At the PBE level, FeCr3C4 (space group Pmmm) shows a volume of 8.5 Å³/atom.
According to PBEsol, AuAgSn3 (space group C2) has a volume of 23.0 Å³/atom.
According to MACE-MPA-0 (machine-learned potential), TiTaRuCo5 (space group Pmm2) has a volume of 12.4 Å³/atom.
According to PET-MAD-S 1.6 (machine-learned potential), ScInN2 (space group P-1) has a volume of 11.9 Å³/atom.
At the non-SCC DFTB (tight binding) level, high quartz (SiO2) shows a volume of 13.0 Å³/atom. Measurements on it find a volume of 13.23 Å³/atom (diffraction).
According to r2SCAN, TiRuCN (space group R3m) has a volume of 10.1 Å³/atom.
According to r2SCAN, AgLiTa2S6 (space group Cmmm) has a volume of 20.1 Å³/atom.
According to MACE-MPA-0 (machine-learned potential), VGe3 (space group Pm-3n) (+2.4% uniaxial strain along [111]) has a volume of 15.6 Å³/atom.
At the BLYP level, BaCaZr2O6 (space group Amm2) shows a volume of 15.3 Å³/atom.
At the LDA level, rocksalt GeSe shows a volume of 21.0 Å³/atom. Experiment gives GeSe (Pnma) a volume of 22.57 Å³/atom (diffraction).
At the PET-OMAD-S+D3(BJ) (machine-learned potential) level, chalcopyrite CuAlS2 shows a volume of 17.5 Å³/atom. Experimentally, it has a volume of 18.57 Å³/atom (diffraction).
At the PBEsol level, NbMoWTiO8 (space group Pm) shows a volume of 11.0 Å³/atom.